Calculated properties

Zn3Mg3N4 in P2/m by GGA-PBE => volume 12.4 Å³/atom
alpha-manganese telluride, no spin by GGA-PBE => volume 17.8 Å³/atom; vs experimental value: MnTe (P63/mmc): volume 24.89 Å³/atom (diffraction)
TiMoAl6 in P4/mmm, -3.6% biaxial strain in the (001) plane by DFT-LDA => volume 13.9 Å³/atom
VCuCl2F in C2/m, at 4.5 GPa by PET-OMat-S (machine-learned potential) => volume 17.4 Å³/atom
Ti2Mo2S3Se5 in P3m1 by PBE+D3(BJ) => volume 19.3 Å³/atom
Ti3Nb3Ga2 in Pmm2 by PET-MAD-S 1.6 (machine-learned potential) => volume 16.6 Å³/atom
A-type praseodymium(III) oxide in P-3m1 by MACE-MPA-0 (machine-learned potential) => volume 16.1 Å³/atom; vs experimental value: Pr2O3 (P321): volume 15.40 Å³/atom (diffraction)
inverse spinel Mg2TiO4 in Imma by rigid-ion Morse (force field) => volume 11.0 Å³/atom
rock-salt tin telluride by WC => volume 31.8 Å³/atom; vs experimental value: volume 31.55 Å³/atom (diffraction)
SnWO5 in Pmc21 by GGA-PBEsol => volume 16.5 Å³/atom
MgCd2SSe2 in P-3m1 by DFT-LDA => volume 20.1 Å³/atom
AlCl3 in C2/m, -0.75% biaxial strain in the (001) plane by PET-MAD-S 1.6+D3(BJ) (machine-learned potential) => volume 21.8 Å³/atom; vs experimental value: unstrained AlCl3 (C2/m): volume 22.09 Å³/atom (diffraction)
TaNbN2 in P-6m2 by WC => volume 10.7 Å³/atom
In4P2AsSb in P-4m2 by r²SCAN => volume 28.6 Å³/atom
CoNi3Si8 in P4/mmm by GGA-PBEsol => volume 12.8 Å³/atom
PdO2 (palladium dioxide) in P42/mnm, at 4 GPa by GGA-PBE => volume 11.0 Å³/atom
cubic LaAlO3 in Pm-3m, -1.5% uniaxial strain along [110] by CHGNet 0.3.0+D3(BJ) (machine-learned potential) => volume 10.7 Å³/atom; vs experimental value: unstrained LaAlO3 (Pm-3m): volume 11.08 Å³/atom (diffraction)
CsGeBr2I in Amm2 by GGA-PBEsol => volume 35.9 Å³/atom
In3Cu5O4 in Cm by rev-vdW-DF2 => volume 16.1 Å³/atom
In5P4As in R3m, +3% biaxial strain in the (0001) plane by MACE-MPA-0 (machine-learned potential) => volume 28.3 Å³/atom
Ga2B2N3As in Pmm2 by rev-vdW-DF2 => volume 14.1 Å³/atom
HfZr3Cr2N6 in P-3m1 by MACE-MPA-0 (machine-learned potential) => volume 11.4 Å³/atom
Pb2HfTiO6 in P4mm by GGA-PBE => volume 13.8 Å³/atom
InGaAs2 in P3m1, -1% biaxial strain in the (0001) plane by revTPSS => volume 25.3 Å³/atom
Ca3In in Fm-3m, -0.75% biaxial strain in the (111) plane by r²SCAN => volume 32.1 Å³/atom
Ag3AuCu2Sn2 in Amm2, -1.5% biaxial strain in the (001) plane by rSCAN => volume 17.2 Å³/atom
MnFe in Pm-3m by MACE-MPA-0 (machine-learned potential) => volume 11.1 Å³/atom
Re3Sb2S3 in P-62m by GGA-PBEsol => volume 17.7 Å³/atom
PbPTe3 in P21/c by GGA-PBEsol => volume 30.3 Å³/atom
2H-cadmium iodide by rVV10 => volume 36.5 Å³/atom; vs experimental value: CdI2 (P3m1): volume 35.47 Å³/atom (diffraction)
WZ indium arsenide, at 1 GPa by GGA-PBE => volume 29.1 Å³/atom; vs experimental value: InAs (F-43m) at ambient pressure: volume 27.79 Å³/atom (diffraction)
Ge2Si3 in C2/m, -2.4% biaxial strain in the (001) plane by PET-OMAD-S (machine-learned potential) => volume 20.4 Å³/atom